DFT results

Within r2SCAN, Ca3Ru(CN)4 in R3m is found to have a high-frequency dielectric constant of 5.17. Within r2SCAN, from the optical spectrum, RhTe in Fm-3m is found to have a free-carrier plasma frequency ωp of 8.19 eV. Within r2SCAN+rVV10, Rb2Ni3S4 in Fmmm is found to have a net magnetization of 0.0 Bohr magnetons per atom. Within HSE06, KMgP in P63/mmc is found to have a calculated minimum direct band gap of 1.78 eV and a theoretical density of 1.90 g/cm3. CaGaSnN3 in R3m was studied in DD-RSH-CAM with spin-orbit coupling, where its calculated Eg^dir − Eg (DD-RSH-CAM) equals 0.24 eV. Within r2SCAN, La2MgTiO6 in P21/m is found to have a theoretical density of 6.03 g/cm3, an energy relative to the most stable decomposition products of 19 meV atom⁻¹ and a cohesion energy of 6.68 eV per atom. Within phonons alone in PBEsol, at 300 K, Cu2GeTe3 in Imm2 is found to have an electron mean free path λ (300 K) of 12.9 nm. Within r2SCAN+rVV10, from the elastic constants, SrTh2N2F4 in I4/mmm is found to have a polycrystalline P-wave velocity VP of 5.00 km/s, a polycrystalline shear wave velocity vs of 2.70 km/s and a ΘD (elastic) of 353 K. Within r2SCAN+rVV10, In3Pb in Pm-3m is found to have a net magnetization of 0.0 Bohr magnetons per atom. SrHg2 in Imma was studied in r2SCAN, where its volume per atom equals 28 A^3/atom. Measurements on SrHg2 (Imma) find a volume of 26.81 Å³/atom (diffraction). Within r2SCAN, KSCN in Ima2 (remark: without LO-TO splitting) is found to have a highest-frequency Γ mode without LO–TO splitting of 2100 cm-1. Sr2Mg3CdAs4 in Cm was studied in r2SCAN+rVV10, where its formation enthalpy equals -1.1 eV per atom. NaNO2 in Imm2 was studied in r2SCAN+rVV10, where its net magnetization equals 0.0 Bohr magnetons per atom. KSc(SO4)2 in C2/m was studied in r2SCAN, of the electrons alone, at long wavelengths, where its index of refraction (n) equals 1.582 and its optical birefringence equals 0.056. In experiments on KSc(SO4)2 (phase not stated), the refractive index is 1.528 (single crystal, at 589 nm, in the basal plane, crystals regarded as uniaxial positive). Rb3TlCl4 in P4/mmm was studied in HSE06, where its calculated minimum direct band gap equals 5.20 eV. Li2AuIn in F-43m was studied in r2SCAN, where its r2SCAN square-wire resistivity ρ (w = 8 nm, T = 300 K) equals 21.2 micro-ohm cm. Within r2SCAN, TiAl3-type NbGa3 is found to have a r2SCAN square-wire resistivity ρ (w = 8 nm, T = 300 K) of 62.7 micro-ohm cm. LiCuS in R-3m was studied in HSE06, where its net magnetization equals 0.0 Bohr magnetons per atom. Within PBEsol, quasi-harmonic to first order, NbP2 in C2/m is found to have an average linear thermal expansion coefficient at 300 K (PBEsol) of 5.2 ×10⁻⁶ K⁻¹, an average linear thermal expansion coefficient from 300 to 1000 K calculated with PBEsol of 5.9 ×10⁻⁶ K⁻¹ and a GGA-PBEsol mean Grüneisen coefficient at 300 K of 1.12. Within r2SCAN, ZrBeB in I41md is found to have a formation enthalpy of -0.6 eV per atom. TiFeOsSi in P4/nmm (temperature: 300) was studied in PET-OMat, where its lattice contribution to the thermal conductivity at 300 K, maximum over all directions (Boltzmann transport, machine-learnt potential) equals 18.98 W/mK, its phonon thermal conductivity κph in the direction where it is lowest, from the Boltzmann equation with an ML potential at 300 K equals 14.21 W/mK, its κL,max/κL,min at 300 K (MLIP, BTE) equals 1.34, its average lattice thermal conductivity without isotope scattering at 300 K from the Boltzmann transport equation with a machine-learned interatomic potential equals 18.09 W/mK, its MLIP-BTE average phonon linewidth normalized by frequency at 300 K equals 0.5 % and its phonon mean-free-path at a normalised accumulated thermal conductivity of 0.5 at 300 K (Peierls–Boltzmann equation, ML interatomic potential) equals 24.1 nm. Li6SrRh2 in P6/mmm was studied in r2SCAN, where its net magnetization equals 0.0 Bohr magnetons per atom. SrHgSi in Imma was studied in r2SCAN, where its net magnetization equals 0.0 Bohr magnetons per atom. AuPH2 in P4222 (start: r²SCAN) was studied in G₀W₀@r2SCAN, where its lowest direct r2SCAN+G0W0 bandgap equals 1.71 eV and its G₀W₀/r²SCAN gap difference Eg(direct) − Eg(fundamental) equals 0.08 eV.